{"compound": "Cd3PClI2", "space_group": "Pm", "method": "DFT-PBEsol", "mean atomic volume [Å3/atom]": 33.8}
{"compound": "SiGe3O8", "space_group": "P-4", "system": "-1.2% biaxial strain in the (001) plane", "method": "MACE-MPA-0 (machine-learned potential)", "mean atomic volume [Å3/atom]": 16.4}
{"compound": "BaCaIr2Ge6", "space_group": "Amm2", "system": "at 9 GPa", "method": "DFT-HSE06", "mean atomic volume [Å3/atom]": 18.7}
{"compound": "In3GaP3As", "space_group": "Pm", "method": "DFT-PBEsol", "mean atomic volume [Å3/atom]": 24.6}
{"compound": "TiAuAl2", "space_group": "P4/mmm", "method": "DFT-r2SCAN", "mean atomic volume [Å3/atom]": 15.7}
{"compound": "Sr2AgAl", "space_group": "Amm2", "method": "r2SCAN+D3(BJ)", "mean atomic volume [Å3/atom]": 32.2}
{"compound": "Ta4Mo3", "space_group": "P6/mmm", "method": "r2SCAN+rVV10", "mean atomic volume [Å3/atom]": 17.3}
{"compound": "Nb4VCrC2N4", "space_group": "Cm", "system": "-3% biaxial strain in the (100) plane", "method": "PET-OMAD-S (machine-learned potential)", "mean atomic volume [Å3/atom]": 9.7}
{"compound": "Ba5Ta4O15", "space_group": "P-3m1", "system": "+1.6% uniaxial strain along [1-100]", "observed": "unstrained Ba5Ta4O15 (P-3m1): volume = 14.23 Å³/atom (diffraction)", "method": "r2SCAN50", "mean atomic volume [Å3/atom]": 14.1}
{"compound": "Li2Ba2ZrSeS4", "space_group": "C2/m", "method": "DFT-PBEsol", "mean atomic volume [Å3/atom]": 23.5}
{"compound": "B1 tantalum monocarbide", "system": "-0.8% biaxial strain in the (110) plane", "observed": "unstrained TaC (Fm-3m): volume = 11.04 Å³/atom (diffraction)", "method": "rev-vdW-DF2", "mean atomic volume [Å3/atom]": 10.9}
{"compound": "MoRuNi2", "space_group": "I4/mmm", "method": "DFT-r2SCAN", "mean atomic volume [Å3/atom]": 12.4}
{"compound": "Li6OTe2", "space_group": "P-3m1", "method": "PBEsol+D4", "mean atomic volume [Å3/atom]": 15.7}
{"compound": "LiCdInSe3", "space_group": "P1", "method": "PBEsol+D3(BJ)", "mean atomic volume [Å3/atom]": 25.5}
{"compound": "M-yttrium tantalate", "space_group": "C2/c", "system": "at 4.5 GPa", "observed": "YTaO4 (P2/c) at ambient pressure: volume = 12.25 Å³/atom (diffraction)", "method": "DFT (LDA)", "mean atomic volume [Å3/atom]": 11.5}
{"compound": "WOI4", "space_group": "I4/m", "method": "vdW-DF-cx", "mean atomic volume [Å3/atom]": 29.1}